DFT results

At the HSE06 level, NaLuW₂O₈ (sodium lutetium double tungstate) (space group C2/c) shows a volume of 18 Å³ per atom.
According to PBE, YbIr3B2 (space group P6/mmm) has a volume of 13 Å³ per atom.
At the r2SCAN+rVV10 level, orthorhombic perovskite barium titanium oxide shows a volume of 13 Å³ per atom. When BaTiO3 (Amm2) is measured, the volume is 12.85 Å³/atom (diffraction).
According to r2SCAN, VCa₄O₅ (space group R3̄m) has a volume of 13 Å³ per atom.
According to r2SCAN, Cd2P3I (space group C2/c) has a volume of 24 Å³ per atom. In experiments on Cd2P3I (Cc), the volume is 23.74 Å³/atom (diffraction).
At the r2SCAN+rVV10 level, PbNaSbTe₃ (space group Pmn2₁) shows a volume of 32 Å³ per atom.
According to PBE, YPdPb (space group F-43m) has a volume of 26 Å³ per atom.
According to r2SCAN+U+rVV10, Cr(OH)Br₂·H₂O (space group Cm) has a volume of 14 Å³ per atom.